Simulation summary

hafnium tungsten molybdenum nitride (HfW3Mo4N8) (Pm, monoclinic), C dopant on a N site (site 5 of 8), 12.5% C
functional: optB88-vdW
density of states within about 0.4 eV of the Fermi level: 0.378 states/eV per atom

lanthanum indium telluride (La5InTe4) (I4/m, tetragonal), neutral La vacancy defect (next to 1 In and 5 Te), 30-atom cell
functional: r²SCAN
density of states within about 0.4 eV of the Fermi level: 0.486 states/eV per atom

SrAu4Zn6 (P-6m2)
functional: PBEsol
density of states within about 0.4 eV of the Fermi level: 0.365 states/eV per atom

Mn2PtNi5 (Pbam)
functional: PBEsol
density of states within about 0.4 eV of the Fermi level: 1.091 states/eV per atom
spin polarisation near the Fermi level: 17.85 %
largest spin moment on one atom: 3.146 μB

manganese selenide (MnSe) (P4/nmm, tetragonal), In dopant on a Mn site, 1 in 16
functional: LDA
density of states within about 0.4 eV of the Fermi level: 0.454 states/eV per atom
spin polarisation near the Fermi level: -16.16 %
net spin moment of the cell: 5.236 μB
largest spin moment on one atom: 4.179 μB

yttrium palladium germanide (Y2PdGe2) (P4/mbm, tetragonal), neutral Pd-on-Ge antisite, 30-atom cell
functional: HSE06
density of states within about 0.4 eV of the Fermi level: 0.468 states/eV per atom

YAu3Ga2 intermetallic (P-1, triclinic), neutral Ga interstitial, 24-atom cell
functional: LDA
density of states within about 0.4 eV of the Fermi level: 0.341 states/eV per atom

ZrTiN2 (P4mm), C substituting for N (site 1 of 8), 6.25% C
functional: HSE06
density of states within about 0.4 eV of the Fermi level: 0.309 states/eV per atom

zirconium tantalum germanide (Zr2Ta3Ge4) (P2_1/c, monoclinic), Nb dopant on a Ta site (14-fold site), 1 in 12
functional: SOGGA
density of states within about 0.4 eV of the Fermi level: 0.381 states/eV per atom

CaMg4Au2 (P42/mnm), neutral Mg vacancy, 28-atom cell
functional: r²SCAN
density of states within about 0.4 eV of the Fermi level: 0.392 states/eV per atom

chromium iron gallium nitride (Cr2FeGaN) (P4/mmm, tetragonal), neutral Fe-on-Cr antisite, 30-atom cell
functional: r²SCAN
density of states within about 0.4 eV of the Fermi level: 0.676 states/eV per atom
spin polarisation near the Fermi level: 0.56 %
net spin moment of the cell: 46.26 μB
largest spin moment on one atom: 2.542 μB

strontium palladium silver silicide (SrPdAgSi2) (I-4m2, tetragonal)
functional: HISS
density of states within about 0.4 eV of the Fermi level: 0.330 states/eV per atom

CsCl-type CaPd, neutral O interstitial, 32-atom cell
functional: HSE06
density of states within about 0.4 eV of the Fermi level: 0.292 states/eV per atom

PtCu3 intermetallic (Pm-3m, cubic)
functional: PBEsol
density of states within about 0.4 eV of the Fermi level: 0.479 states/eV per atom

Co6Ge2Si (P-62m, hexagonal)
functional: r2SCAN+rVV10
density of states within about 0.4 eV of the Fermi level: 0.849 states/eV per atom
spin polarisation near the Fermi level: -70.90 %
largest spin moment on one atom: 1.340 μB

Hf2ZrRh intermetallic (P4/mmm, tetragonal), neutral Zr interstitial, 32-atom cell
functional: PBEsol
density of states within about 0.4 eV of the Fermi level: 0.935 states/eV per atom

A-site-ordered spinel CuGaCr4S8
functional: PBEsol
remark: not the ground state; doubtful: the moment doesn't fit the electron count, so bands are partly filled on this k-mesh
density of states within about 0.4 eV of the Fermi level: 0.272 states/eV per atom
spin polarisation near the Fermi level: 75.02 %
largest spin moment on one atom: 2.700 μB
experiment: ordered moment = 2.47 μB (for Cr, 2 K, powder neutron diffraction)

HfPdZn4 intermetallic (P4/mmm, tetragonal), neutral Pd-on-Zn antisite (8-fold site), 24-atom cell
functional: PBEsol
density of states within about 0.4 eV of the Fermi level: 0.462 states/eV per atom

MgSc2Mn intermetallic (P4/mmm, tetragonal), neutral Mg vacancy defect, 32-atom cell
functional: HSE06
density of states within about 0.4 eV of the Fermi level: 0.642 states/eV per atom
spin polarisation near the Fermi level: -22.43 %
net spin moment of the cell: 22.8 μB
largest spin moment on one atom: 3.835 μB

ZrNb3V8 intermetallic (P3m1, trigonal)
functional: LDA
density of states within about 0.4 eV of the Fermi level: 1.192 states/eV per atom

LaIr2Ga2 intermetallic (I4/mmm, tetragonal), Sn dopant on a Ga site, 1 in 10
functional: PBEsol
density of states within about 0.4 eV of the Fermi level: 0.470 states/eV per atom

InAl5N3P3 (P3m1, trigonal), Ge dopant on a P site (next to 3 Al and 1 In), 1 in 12
functional: HSE06
density of states within about 0.4 eV of the Fermi level: 0.067 states/eV per atom

Ti4Al intermetallic (C2/c, monoclinic)
functional: r²SCAN
remark: doubtful: the average over energy may be far from the value at the Fermi level itself, and can even change the other way
density of states within about 0.4 eV of the Fermi level: 1.210 states/eV per atom

CoPtZn2 intermetallic (P4/mmm, tetragonal), Al dopant on a Zn site, 1 in 16
functional: r²SCAN
density of states within about 0.4 eV of the Fermi level: 0.291 states/eV per atom
spin polarisation near the Fermi level: -9.90 %
net spin moment of the cell: 11.71 μB
largest spin moment on one atom: 1.679 μB

titanium ruthenium silicide (TiRuSi) (Pnma, orthorhombic)
functional: HSE06
density of states within about 0.4 eV of the Fermi level: 0.197 states/eV per atom

titanium cobalt germanide (TiCoGe2) (P4/nmm, tetragonal)
functional: r²SCAN
density of states within about 0.4 eV of the Fermi level: 0.561 states/eV per atom

LiPtPd2 intermetallic (Cmmm, orthorhombic)
functional: HISS
density of states within about 0.4 eV of the Fermi level: 0.489 states/eV per atom

Pt4GeSi (P4/mmm, tetragonal), As dopant on a Ge site, 1 in 4
functional: r²SCAN
density of states within about 0.4 eV of the Fermi level: 0.257 states/eV per atom

Ti3VRu8Ni4 intermetallic (I4/mmm, tetragonal)
functional: vdW-DF2
density of states within about 0.4 eV of the Fermi level: 0.938 states/eV per atom

Si2CSn (Ama2, orthorhombic)
functional: LDA+SOC
density of states within about 0.4 eV of the Fermi level: 0.316 states/eV per atom

δ-Pd2Al3, Ge dopant on a Pd site, 5.56% Ge
functional: PBEsol
density of states within about 0.4 eV of the Fermi level: 0.221 states/eV per atom

TiIrCuAl intermetallic (F-43m, cubic), neutral Cu vacancy defect, 32-atom cell
functional: r2SCAN+SOC
density of states within about 0.4 eV of the Fermi level: 0.647 states/eV per atom